compound; symmetry; system; theory; remark; static ε_r; experimental value
wurtzite AlP; P63mc; -; PBEsol+D3(BJ); -; 11; AlP (zincblende, F-43m): static permittivity = 9.8 (298 K)
K2PtH4; I4/mmm; -; DFT-PBEsol; -; 6; -
insoluble anhydrite (CaSO4); -; -1.5% (010) biaxial strain; DFT-PBEsol; -; 7; unstrained CaSO4 (anhydrite, Cmcm): static permittivity = 6.5 (at MHz frequencies)
B1 LiCl; -; -1% (001) biaxial strain; DFT-PBEsol; -; 11; unstrained LiCl (Fm-3m): static permittivity = 11.86 (293 K)
Mg2ZnCl6; C2/m; -2% biaxial strain in the (001) plane; PBE+D3(BJ); -; 6; -
2H-GaCuO2; P63/mmc; -; DFT-PBEsol; -; 11; -
SnSiO4; I-4; -; DFT-PBEsol; -; 5; -
WMoTe4; Cm; at 4 gigapascals; PBE+D3(BJ); doubtful; 21; -
CaF2; Fm-3m; -; PBE+D3(BJ); -; 8; static permittivity = 6.8 (at 100 kHz)
4H-SiC; -; +2.4% (0001) biaxial strain; DFT-PBE; -; 11; unstrained SiC (4H, P63mc): static permittivity = 9.7 (300 K)
GaAlAsP; Pmm2; at 4.5 gigapascals; DFT-PBEsol; -; 12; -
CsH2AsO4; P21; -; DFT-PBE; -; 7; CsH2AsO4 (I-42d): static permittivity = 29 (single crystal, along c, unclamped)